First-principles data

At the r²SCAN level, a neutral O vacancy in Ba2RuO3 (Immm) (O-rich) shows an E_f of 4.40 eV.
At the r²SCAN level, RbHg4In2Ga3Se6S6 (P1, triclinic) shows a ρ of 5.60 g/cm³, a formation energy with respect to competing phases of 35 meV/atom and a cohesive energy E_c of 2.87 eV atom⁻¹.
At the r²SCAN level, SrIr4Al2Si2 (P4/mmm, tetragonal) shows a formation energy of -0.96 eV atom⁻¹.
At the RPBE level, the (001) SnIr2Te2S surface (P2_1/c, monoclinic) shows a RPBE ΔE_ads(*C) of 3.43 eV.
According to HSE06 (on a learned potential's structures, which DFT didn't relax again where its forces were small, with any size correction from that potential's own relaxations, and in HSE06's lattice), La2MgO4 (I4/mmm, tetragonal) (ion: O, by: vacancy, directions: 1) (remark: here with no correction for the supercell's size) has an O vacancy migration barrier along the lowest-energy path (HSE06) of 0.77 eV.
According to GGA-PBEsol, Nb5Tl2Te2 (I4/mmm, tetragonal) has a bulk modulus of 59 GPa.
At the r2SCAN+rVV10 level, NaLi9Pt7As4 (P-6) shows a ρ of 9.26 g/cm³, a formation energy with respect to competing phases of 169 meV/atom, a cohesive energy E_c of 3.89 eV atom⁻¹ and a Fermi-level density of states of 0.28 per eV per atom.
At the r²SCAN level, the (100) TlYW2O8 surface (I-4, tetragonal) shows a surface energy γ of 0.47 J/m2.
At the r²SCAN level, Co4Rh5Zn (P4/mmm, tetragonal) shows a shear elastic modulus of 77 GPa and a Young's modulus of elasticity of 205 GPa.
At the r²SCAN level, the (211) surface of Co2GaAl (Fm-3m) shows a surface energy γ of 2.31 J/m2.
At the r2SCAN+rVV10 level, Bi13Se2 (P-3m1, trigonal) shows a ρ of 9.42 g/cm³, a cohesive energy E_c of 2.65 eV atom⁻¹ and a Fermi-level density of states of 0.246 per eV per atom.
According to r²SCAN, cobalt monoboride (CoB) (Pnma, orthorhombic) has a formation energy of -0.29 eV atom⁻¹.
At the r²SCAN level, the (100) NaY2Rh2O7 surface (Cmc2_1, orthorhombic) (remark: on (100), O next to Y, H to O) shows an E_ads(dissociated H2O, adjacent fragments, r2SCAN) of -0.65 eV.
At the r²SCAN level, the (010) surface of wolframite-type ScNbO4 (P2/c) shows a depth of the conduction band minimum below the vacuum level in semilocal DFT of 3.22 eV and an IE (semilocal DFT) of 7.28 eV.
At the r2SCAN, against HSE06's band edges level, interstitial H in Na2Cu2MgZnTe4 (Pm) shows a donor CTL below the CB minimum of 1.24 eV, a deepest defect level measured from the nearest band edge of 0.58 eV, an E_A − E_V of 0.58 eV and a formation energy of H_i⁺ at the VBM of 1.17 eV.
According to a hybrid's calculation of manganese's light (HSE06 ΔSCF on r2SCAN+U's structure, scaled to measurement), Ca2LaYGa2O8 (P2_1/m, monoclinic) (ion: Mn2+) has a Mn²⁺ photoluminescence (PL) energy of 1.8 eV.